We ran r2SCAN meta-GGA on rhombohedral Pb6SnS7 (R-3m) and found that its volume is 26.4 Å³ per atom.
When Fe2P2O7 (C2/m) is calculated with HSE06 hybrid DFT, the net magnetic moment is 0.73 μB per atom.
When rhombohedral CaCN2 (R-3m) is calculated with r2SCAN meta-GGA, the lattice constant a is 3.688 Å, the lattice constant c is 14.83 Å, the density is 2.284 g/cm³, the mean distance to the nearest neighbour is 1.539 Å and the mean distance from Ca to its 6 nearest neighbours is 2.465 Å. Experiment gives it a = 3.701, c = 14.714 Å (diffraction) and a density of 2.292 g/cm³ (293 K).
We ran rVV10 on trigonal GeSnS2Te2 (P3m1) and found that its formation energy is -0.19 eV per atom.
When chalcopyrite CuAlS2 (under uniaxial strain of +1% in the [001] direction) is calculated with PET-MAD-S 1.6 (machine-learned potential), the energy relative to the unstrained cell is 0.328 meV/atom and the uniaxial stress, positive in tension is 0.568 GPa.
We ran r2SCAN meta-GGA on monoclinic SnZrPb2O7 (C2) and found that its mean electron effective mass is 1.13 electron masses.
We ran r2SCAN meta-GGA on orthorhombic TaTi3Au2 (Amm2) (remark: without LO-TO splitting) and found that its highest zone-center phonon frequency is 290 cm⁻¹.
When orthorhombic SnGeSSe (Pmmn) (at 1 GPa) is calculated with optB88-vdW, the volume is 24.7 Å³ per atom.
When CuSiO3 (Pmma) (+3% uniaxial strain along [010]) is calculated with r2SCAN+D3(BJ) (remark: not the ground state), the lattice constant b is 2.914 Å, the density is 4.069 g/cm³, the mean distance to the nearest neighbour is 1.690 Å, the shortest distance from Si to its first shell of neighbours is 1.615 Å, the longest distance from Si to its first shell of neighbours is 1.678 Å and the mean transverse strain is -0.787 %. Experiment gives CuSiO3 (orthorhombic, CuGeO3 type, Pmma) a = 8.774, b = 2.833, c = 4.636 Å (powder, standard setting, X-ray diffraction, on the paper's own axes).
We ran r2SCAN meta-GGA on hexagonal Ti2CP (P63/mmc) and found that its volume is 12.6 Å³ per atom.
We ran r2SCAN meta-GGA on tetragonal LuSeF (P4/nmm) and found that its density is 8.991 g/cm³, its mean distance to the nearest neighbour is 2.567 Å, its lattice constant a is 3.785 Å, its lattice constant c is 7.036 Å and its mean distance from the Lu site to its 4 nearest neighbours is 2.425 Å.
When Rb3PSe4 (I-43m) is calculated with BEEF-vdW, the volume is 37.1 Å³ per atom.
When trigonal Sr3Ti2PbO9 (P-3m1) is calculated with DFT (PBEsol), the mean electron effective mass is 0.56 electron masses.
When rhombohedral B12SiC (R3m) is calculated with r2SCAN meta-GGA, the formation energy is -0.01 eV per atom.
When ZrCo2P2 (P-3m1) is calculated with r2SCAN meta-GGA (remark: without LO-TO splitting), the highest zone-center phonon frequency is 406 cm⁻¹.
We ran r2SCAN meta-GGA on tetragonal MgPtCu2 (P4/mmm) and found that its resistivity from phonons at 300 K (in the basal plane) is 3.567 μΩ cm, its resistivity from phonons at 300 K (along c) is 6.211 μΩ cm, its electron-phonon coupling constant λ is 0.127 and its electrons' mean free path at 300 K is 34.17 nm.
When monoclinic Ta5W3N8 (C2/m) is calculated with HISS+SOC, the density of states within about 0.4 eV of the Fermi level is 0.280 states/eV per atom and the energy of mixing from WN and TaN in the P63mc structure is -10.65 meV/atom.
When monoclinic Pt3Ni2 (C2/m) is calculated with r2SCAN meta-GGA, the mean distance from the Pt site to its 12 nearest neighbours is 2.688 Å.
When tetragonal Al4P3As (I-42m) is calculated with DD-r2SCANH, the calculated band gap is 2.29 eV.
When rhombohedral In3AlPAs3 (R3m) (under uniaxial strain of -3% in the [1-100] direction) is calculated with MACE-MPA-0 (machine-learned potential), the lowest optical phonon at the zone centre (negative if imaginary) is 36.19 cm⁻¹.
When rhombohedral Sr2NCl (R-3m) is calculated with PET-OMat-S+D3(BJ) (machine-learned potential), the formation energy is -1.67 eV per atom.
We ran Tersoff (force field) on tetragonal GeSi3 (I-42d) (under uniaxial strain of +1.5% in the [100] direction) and found that its volume is 20.8 Å³ per atom.
When triclinic BeCdZn4S2TeSe3 (P1) is calculated with DFT (PBEsol), the mean electronic relative permittivity is 7.222 and the long-wavelength refractive index (mean over directions) is 2.687.
We ran DFT (PBEsol) on K3AuSeS (R3c) and found that its formation energy is -0.95 eV per atom.